Computed values

AuZn3 (#187) was studied in MACE-MPA-0 (machine-learned potential), where its Voigt–Reuss–Hill shear modulus equals 22.12 GPa, its VRH-averaged elastic modulus E equals 60.63 GPa, its C11 equals 90.29 GPa, its C12 equals 60.55 GPa, its C13 equals 69.74 GPa and its C33 equals 145.9 GPa.
Experiment gives Ta2O5 (Pmmm) a volume of 12.73 Å³/atom (diffraction). Within DFT-LDA, Ta2O5 (Pmm2) is found to have a mean atomic volume of 12.2 Å3/atom.
Within DFT (PBEsol), TaNbMo3 (#8) (+1% uniaxial strain along [010]) is found to have a longest Ta–X distance (X = first-shell neighbor) of 3.208 Å and an average lateral strain of -0.274 %.
Measurements on CaF2 (Pnma) find a = 6.018, b = 3.614, c = 7.023 Å (single crystal, single-crystal X-ray diffraction, on the paper's own axes). Measurements on unstrained CaF2 (cubic, Fm-3m) find a density of 3.18 g/cm³ (293 K). orthorhombic calcium fluoride (-2% uniaxial strain along [010]) was studied in DFT (r2SCAN), where its a equals 5.965 Å, its b-axis length equals 3.493 Å, its c equals 7.035 Å, its volumetric mass density equals 3.538 g/cm^3, its mean nearest-neighbour distance equals 2.320 Å and its minimum first-shell distance around Ca equals 2.280 Å.
Within DFT (r2SCAN), a nanosheet of SnBiInTe4 (remark: doubtful) is found to have a VBM depth below vacuum of 4.95 eV.
Within rigid-ion Morse (force field), ordered Sr0.5Ca0.5O (#187) (+2% uniaxial strain along [1-100]) is found to have an elastic strain energy of 2.050 meV/atom and a σ_uniaxial (tensile > 0) of 2.182 GPa.
In experiments on CaTiO3 (Pnma), the volume is 11.18 Å³/atom (298 K, diffraction). calcium titanate (CaTiO3) (#99) was studied in DFT (PBEsol), where its mean atomic volume equals 11.7 Å3/atom.
Within DFT (PBE), MgSiN2 (P3m1) (+1.5% biaxial strain in the (0001) plane, other dimensions held) is found to have an elastic strain energy of 5.707 meV/atom and an average in-plane stress (tensile positive) of 5.404 GPa.
Sr2NiTeO6 (#87) was studied in hybrid DFT (HSE06) (remark: not the ground state), where its maximum local spin moment equals 1.730 μB.
Within rev-vdW-DF2, HfWN2 (#12) is found to have a N(E) within ~0.4 eV of EF of 0.327 states/eV per atom.
Fe2CoPtB2 (#42) (on the lattice of Fe2CoNiB2) was studied in DFT-LDA, where its N(E) within ~0.2 eV of EF equals 1.066 states/eV per atom, its spin polarization near EF equals -36.70 % and its maximum local spin moment equals 0.932 μB.
Experimentally, SrZrO3 (Pnma) at ambient pressure has a volume of 13.79 Å³/atom (diffraction). cubic perovskite SZO (at 5 GPa, started as Pmmm) was studied in DFT (PBEsol), where its mean atomic volume equals 13.7 Å3/atom.